{"formula": "Ru3Ni", "sg": "Pmmm, orthorhombic", "case": "external pressure of 5 GPa", "xc": "PW91", "near-Fermi-level density of states (DOS, window half-width ≈ 0.2 eV) [states/eV per atom]": 1.185, "mean Fermi speed [10⁵ m/s]": 3.865}
{"formula": "HfMoSe2Te2", "case": "free-standing 2D crystal", "xc": "WC", "computed electronic band gap [eV]": 0.00}
{"formula": "W3MoSe6Te2", "sg": "Pm, monoclinic", "case": "(001) plane strained biaxially by -2.4%, remaining dimensions unchanged", "xc": "DFT-PBE", "remark": "doubtful", "mh* (harmonic average over directions) [m0]": 0.590}
{"formula": "delafossite copper tantalum nitride", "sg": "R-3m, rhombohedral", "case": "under biaxial strain of -2.4% in the (0001) plane", "xc": "DFT-r2SCAN", "cell parameter a [angstrom]": 3.067, "c lattice constant [angstrom]": 17.64, "density [g cm⁻³]": 9.444, "average distance from each atom to its closest neighbor [angstrom]": 1.909, "min. N–1NN distance [angstrom]": 1.852, "first-shell N bond distance (max.) [angstrom]": 1.852, "expt.": "unstrained CuTaN2 (R-3m): a = 3.136, c = 17.438 Å (powder)"}
{"formula": "Au3AgSn4", "sg": "P2/m, monoclinic", "xc": "DFT-PBE", "avg. NN distance at the Ag site (8 neighbors) [angstrom]": 2.912}
{"formula": "InGaAlP3", "sg": "Cm", "xc": "PET-OMAD-S+D3(BJ) (machine-learned potential)", "θD from the mean sound velocity [K]": 366.4}
{"formula": "Ti3VO8", "sg": "Cm", "case": "-1% biaxial strain in the (001) plane", "xc": "DFT-PBEsol", "V/N [Å^3/atom]": 11.6}
{"formula": "W3MoSi8", "sg": "P2/m, monoclinic", "xc": "DFT-PBEsol", "near-Fermi-level density of states (DOS, window half-width ≈ 0.4 eV) [states/eV per atom]": 0.122, "arithmetic mean of the Voigt and Reuss shear moduli [GPa]": 198.3, "aggregate Young's modulus Y (VRH) [GPa]": 461.9}